Calculated properties

YHfNbO6 (yttrium hafnium niobium oxide) (space group P-1); r²SCAN; computed smallest valence-to-conduction band separation at the same k-point: 4.10 eV
Tl2O3 (thallium oxide) (space group R-3m); r²SCAN; average volume per atom: 14.8 Å^3/atom [measured: Tl2O3 (Ia-3): volume 14.65 Å³/atom (diffraction)]
KNaLaTaO5 (space group P4/nmm); r2SCANh; computed VBM–CBM gap: 4.93 eV
KBaMn4P4 (potassium barium manganese phosphide) (space group P4/mmm); r²SCAN; E_form: -0.86 eV atom⁻¹
ScOCl (space group P4/nmm); rev-vdW-DF2; E_form: -3.08 eV atom⁻¹ [measured: ScOCl (Pmmn): formation enthalpy -957.3 kJ/mol, or -3.307 eV/atom (298 K)]
WReFe2B2 (tungsten rhenium iron boride) (space group Pmn2_1); r²SCAN; largest site-resolved magnetic moment: 2.19 μB; spontaneous magnetization: 0.00 T; absolute value of the spin polarization at EF: 0.0 %; energy by which FM order is favored over the best competing order: -14 meV per magnetic atom
Sc4Rh7Si6 (scandium rhodium silicide) (space group Im-3m); r²SCAN; net spin moment: 0.00 μB/atom
PuFe2Si2 (space group C2/m); r²SCAN; density ρ: 8.68 g/cm³; ΔE vs. competing phases: -8 meV atom⁻¹; energy of cohesion: 4.82 eV atom⁻¹; DOS at the Fermi level: 0.82 per eV per atom